Simulation summary

When orthorhombic P2Se5 (phosphorus pentaselenide) (Fdd2, orthorhombic) is calculated with r²SCAN (remark: without LO-TO splitting), the highest phonon wavenumber at q = 0 (without LO–TO splitting) is 399 1/cm.
When TiCo3B (Pm-3m) is calculated with HSE (remark: without LO-TO splitting), the highest phonon wavenumber at q = 0 (without LO–TO splitting) is 742 1/cm.
We ran SevenNet-0+D3(BJ) (machine-learned potential) on ThCdNAs (R-3m) (-0.75% uniaxial strain along [11-20]) (remark: without LO-TO splitting) and found that its highest phonon wavenumber at q = 0 (without LO–TO splitting) is 545 1/cm.
When beta-Sn (I41/amd) (+0.8% biaxial strain in the (100) plane) is calculated with DFT-LDA (remark: without LO-TO splitting), the highest phonon wavenumber at q = 0 (without LO–TO splitting) is 129 1/cm. When unstrained Sn (beta-Sn, body-centred tetragonal, I41/amd) is measured, the highest zone-centre phonon is 125.1 cm⁻¹ (300 K, Raman scattering).